HLE17 gives NaMnSb (space group P4/nmm, No. 129) (uniaxially strained by -1.5% along [100]) a magnetic moment of 0.00 Bohr magnetons per atom.
r2SCAN gives BaHfAu₂Ga₂ (space group Amm2, No. 38) a mean atomic volume of 22.8 Å³/atom.
r2SCAN+rVV10 gives Sn₂PtS₃Te₃ (space group P3m1, No. 156) a mass per unit volume of 6.532 g/cc, a mean nearest-neighbour (NN) spacing of 2.686 Å, a cell parameter a of 3.850 Å, a c-axis lattice parameter of 18.05 Å and a mean distance between the platinum site and the 3 closest atoms of 2.505 Å.
Experiment gives unstrained Ba2LaRuO6 (P-1) a volume of 15.59 Å³/atom (diffraction). HSE06 predicts that Ba₂LaRuO₆ (space group R3̄, No. 148) (uniaxially strained by -1% along [112̄0]) (remark: not the ground state) has a mean atomic volume of 15.5 Å³/atom.
optPBE-vdW predicts that Mg5ZnO6 (space group P-4m2) (at 1.5 GPa) has a mean atomic volume of 14.7 Å³/atom.
PBEsol on HSE06 bands + SOC gives ordered Rb₀.₅Na₀.₅MgAs (space group P4mm, No. 99) a mean mobility of electrons over crystal directions at 300 K of 295.7 cm2/V·s, an electron mobility in the ab plane at 300 K of 331.2 cm2/V·s, a c-axis component of the electron mobility tensor at 300 K of 224.6 cm2/V·s, a Tr(μ_h)/3 at T = 300 K of 17.24 cm2/V·s, a hole drift mobility μ_p (⊥ c, T = 300 K) of 24.53 cm2/V·s and a μ_h along c at 300 K of 2.653 cm2/V·s.
PBEsol gives CsNa2P (space group R3m) a bulk modulus of 14 GPa.
PET-OMAD-S (machine-learned potential) gives ordered InAs₀.₈Sb₀.₂ (space group I4̄m2, No. 119) a mean atomic volume of 29.5 Å³/atom.
HSE06 predicts that K2TiF6 (space group Fm-3m) has a theoretical energy gap of 7.32 eV.
PBEsol predicts that ordered Cd₀.₂Mg₀.₈S₀.₂Se₀.₈ (space group I4̄m2, No. 119) has a mean atomic volume of 25.8 Å³/atom.
r2SCAN+rVV10 gives Ta2RuNi (space group P4/mmm) a D(E) averaged from about 0.2 eV below to about 0.2 eV above E_F of 0.791 states/eV per atom and an average v_F of 5.079 10⁵ m/s.
HSE06 predicts that Co₂CrS₄ (space group P4̄2m, No. 111) (remark: doubtful) has a highest spin moment of any atom of 2.275 Bohr magnetons.
PET-OMat-S (machine-learned potential) gives Lu4SnC2Bi (space group P-6m2) a bulk modulus of 83 GPa.
PBEsol gives RbKHgTe (space group F4̄3m, No. 216) a ΔH_f of -0.72 eV per atom.
As measured, unstrained BeSe (F-43m) has a band gap of 4.2 eV. PBEsol predicts that zinc-blende BeSe (space group F-43m) (+2.4% biaxial strain in the (111) plane, other dimensions held) has a theoretical energy gap of 2.45 eV.
PBEsol gives LaAuZn₂Sn (space group I4mm, No. 107) a lowest optical-branch frequency at the BZ center (negative for an imaginary mode) of 30.19 cm-1, a basal-plane resistivity due to electron-phonon scattering at 300 K of 30.94 uOhm cm, a ρ_c (phonon-limited, 300 K) of 37.68 uOhm cm, a λ_ep of 0.636 and an electronic MFP λ_e (T = 300 K) of 5.370 nm.